Calculated properties

According to HSE, NaIBr3 (space group P-1, No. 2) has a calculated least direct gap of 2.57 eV, a calculated band gap with spin-orbit coupling of 2.38 eV and a calculated least direct gap with spin-orbit coupling of 2.48 eV.
According to HSE, PtNiF6 (space group R-3, No. 148) has a calculated least direct gap of 4.38 eV and a calculated band gap with spin-orbit coupling of 4.19 eV.
According to HSE, Zr2CaTeO8 (space group Cmmm, No. 65) has a calculated least direct gap of 4.33 eV, a calculated band gap with spin-orbit coupling of 3.95 eV and a calculated least direct gap with spin-orbit coupling of 4.33 eV.
At the GW (G0W0 from r2SCAN) level, V2O5 (space group Cc) shows a calculated least direct gap of 3.25 eV, a quasiparticle weight at valence top of 0.70 and a quasiparticle weight at conduction bottom of 0.71. In experiments on V2O5 (Pmmn), the smallest direct gap is 2.3 eV (powder, diffuse reflectance).
According to HSE, Ga2MgLiBr5 (space group Cmc21, No. 36) has a calculated least direct gap of 3.32 eV and a calculated band gap with spin-orbit coupling of 2.86 eV.
According to HSE, CuAgSrSe2 (space group C2/m, No. 12) has a calculated least direct gap of 1.29 eV and a calculated band gap with spin-orbit coupling of 1.27 eV.
According to HSE, ordered BeTe0.5S0.5 (space group I-42d, No. 122) has a calculated least direct gap of 2.99 eV, a calculated band gap with spin-orbit coupling of 2.85 eV and a calculated least direct gap with spin-orbit coupling of 2.85 eV.
According to HSE, C4H12N2O10P2V2 (space group P21/c, No. 14) has a calculated least direct gap of 3.94 eV.
According to HSE, CrMn3Li3O8 (space group C2/m, No. 12) has a calculated least direct gap of 2.09 eV.
According to r2SCAN+rVV10, YPS4 (space group P-1, No. 2) has a calculated least direct gap of 2.46 eV.
At the GW (G0W0 from r2SCAN) level, VO3 (space group C2/m, No. 12) shows a calculated least direct gap of 3.33 eV, a quasiparticle weight at valence top of 0.73 and a quasiparticle weight at conduction bottom of 0.72.
According to HSE, Tutton salt Rb2Zn(SeO4)2·6H2O has a calculated least direct gap of 6.08 eV and a calculated band gap with spin-orbit coupling of 6.04 eV.